Simulation summary

Calculations on CoPt8 [I4/mmm] (+0.75% biaxial strain in the (001) plane) with HSE06 hybrid DFT yield a computed VBM–CBM gap of 0.00 eV. With r2SCAN meta-GGA, we obtain for Mg<sub>2</sub>In intermetallic [P-62m] (in the Mg<sub>2</sub>Ge lattice) a ⟨d<sub>NN</sub>⟩ of 2.776 Å and an avg. NN distance at the In site (9 neighbors) of 2.847 Å. Calculations on YSc<sub>3</sub>Cu<sub>4</sub> intermetallic [P4/mmm] with HSE06 hybrid DFT (remark: doubtful: it includes the strain energy of another functional's geometry) yield an enthalpy of formation of -0.26 eV per atom. With SCAN0, we obtain for VY<sub>2</sub>AsO<sub>8</sub> [I-4m2] (remark: doubtful: it includes the strain energy of another functional's geometry) an energy of mixing ΔE<sub>mix</sub> (reference states: YVO<sub>4</sub> and YAsO<sub>4</sub>, both in space group I41/amd) of -0.140 meV/atom. Calculations on AlIn<sub>3</sub>Sb<sub>2</sub>Bi<sub>2</sub> [Fmm2] with r2SCAN meta-GGA yield an enthalpy of formation of -0.15 eV per atom. With PET-OMat-S (machine-learned potential), we obtain for the tungsten oxide WO<sub>3</sub> [Pbcm] (+0.75% uniaxial strain parallel to [100]) (remark: doubtful) a strain energy of 0.828 meV/atom and a uniaxial normal stress (compression negative) of 1.466 GPa. With BLYP+D3(BJ), we obtain for the cesium sodium mercury phosphide Cs<sub>2</sub>Na<sub>2</sub>HgP<sub>2</sub> [R-3m] a bulk modulus B<sub>0</sub> of 16 GPa. With RPA@r²SCAN, we obtain for AlGaNP [P3m1] an enthalpy of formation of -0.63 eV per atom. Calculations on the thallium indium molybdenum oxide TlInMo<sub>2</sub>O<sub>8</sub> [P-3m1] with DD-RSH-CAM yield a computed min. direct gap of 7.511 eV. Calculations on the manganese iron boride Mn<sub>2</sub>FeB<sub>2</sub> [Cmmm] with DFT (PBEsol) yield a DOS within ~0.2 eV of E<sub>F</sub> of 0.800 states/eV per atom, a spin polarization near the Fermi level of 24.34 %, a G<sub>H</sub> of 156.3 GPa, an E<sub>VRH</sub> of 387.3 GPa, a largest local spin magnetic moment μ<sub>spin</sub> of 2.219 μB and a Poisson's ratio (Hill) of 0.239. Calculations on the scandium niobium vanadium phosphide ScNbV<sub>2</sub>P<sub>2</sub> [I4mm] with PET-OMAD-S (machine-learned potential) (remark: without LO-TO splitting) yield a highest optical phonon frequency at Γ of 387 1/cm. With DFT (PBEsol), we obtain for the iron nickel phosphide FeNiP [P-62m] (+5.4% shear deformation between [11-20] and [0001]) a magnetic moment per atom of 0.39 Bohr magnetons per atom. With r²SCAN+SOC, we obtain for TaMoPt2Al4 [Pmmm] a DOS within ~0.2 eV of E<sub>F</sub> of 0.534 states/eV per atom. Calculations on AgNi<sub>2</sub>In intermetallic [P6<sub>3</sub>/mmc] with r²SCAN+rVV10 yield an enthalpy of formation of 0.10 eV per atom. Calculations on InNaCs<sub>2</sub>Br<sub>3</sub>Cl<sub>3</sub> [Fmm2] with r²SCAN+D3(BJ) yield a mean electronic dielectric constant ε<sub>∞</sub> of 2.969 and a static refractive index n(0) averaged over directions of 1.723. With SCAN+rVV10, we obtain for Cs<sub>4</sub>CuAu<sub>2</sub>Ag intermetallic [Pmm2] (remark: doubtful: it includes the strain energy of another functional's geometry) an enthalpy of formation of -0.12 eV per atom. With DFT (PBEsol), we obtain for the cesium sodium lead fluoride CsNaPbF<sub>6</sub> [P312] (remark: without LO-TO splitting) a highest optical phonon frequency at Γ of 483 1/cm. With r2SCAN meta-GGA, we obtain for MoCu intermetallic [Pmmn] (in the TaCu lattice) a ⟨d<sub>NN</sub>⟩ of 2.629 Å and an avg. NN distance at the Mo site (12 neighbors) of 2.793 Å. In experiments on Ag3PS4 (Pmn21), a = 7.638, b = 6.853, c = 6.498 Å (single crystal, 296 K, single-crystal XRD, on the paper's own axes). Calculations on Ag<sub>3</sub>PS<sub>4</sub> [Pmn2<sub>1</sub>] (+1.5% isotropic strain within the (001) plane) with HSE06 hybrid DFT yield a lattice parameter along the a axis of 7.868 Å, a cell length b of 6.985 Å, a unit cell dimension c of 6.510 Å, a mass density of 4.482 g/cm^3, a ⟨d<sub>NN</sub>⟩ of 2.246 Å and a shortest P–neighbor distance in the first coordination shell of 2.050 Å. Calculations on VTiSi<sub>2</sub>C<sub>4</sub> [Pm] with DFT (PBEsol) yield an enthalpy of formation of 0.00 eV per atom. Calculations on ScPdSn [F-43m] with r²SCAN+rVV10 yield a DOS within ~0.2 eV of E<sub>F</sub> of 0.852 states/eV per atom, an average electron speed at the Fermi level of 3.756 10⁵ m/s, a direction-averaged ω<sub>p</sub> of 4.349 eV and a (ρλ)_avg over directions of 11.73 10⁻¹⁶ Ω m². In the lab, PtS (P42/mmc) at ambient pressure shows a volume of 18.36 Å³/atom (diffraction). Calculations on PtS [P42/mmc] (at 6 GPa) with HSE06 hybrid DFT yield a volume of 17.9 Å3/atom. Calculations on the yttrium silver telluride YAgTe<sub>2</sub> [Pmm2] with MS0 yield a volume of 28.8 Å3/atom. Calculations on rock-salt MgS [Fm-3m] with HSE06 hybrid DFT yield a computed VBM–CBM gap of 3.79 eV.